Calculated properties

wolframite-type magnesium molybdate (space group P2/c), external pressure of 2 GPa; DD-RSH-CAM; theoretical smallest direct gap 5.125 eV; vs measured: MgMoO4 (C2/m): optical gap = 4.97 eV (the energy at which the edge's Urbach tails converge, from 100 to 500 K, by optical absorption, on a single crystal)